Simulation summary

PBEsol run on TiNbW2O8 in Cm finished: mean atomic volume = 10.9 Å3/atom
PBE run on U2W in P6/mmm finished: mean atomic volume = 18.7 Å3/atom
HSEsol run on double perovskite Cs2BiCuCl6 finished: mean atomic volume = 28.1 Å3/atom
PBE run on BeV2O4 in Fd-3m finished: mean atomic volume = 8.9 Å3/atom
r2SCAN run on ScMnSb in P4/nmm finished: mean atomic volume = 20.2 Å3/atom
r2SCAN run on Na4Bi2HgO8 in P2 finished: mean atomic volume = 14.2 Å3/atom
r²SCAN+rVV10 run on Pb(SeO3)2 in P-3 finished: mean atomic volume = 15.1 Å3/atom
r2SCAN run on Tb2SnS5 in Pbam finished: mean atomic volume = 20.9 Å3/atom [experimental value: volume = 20.64 Å³/atom (293 K, diffraction)]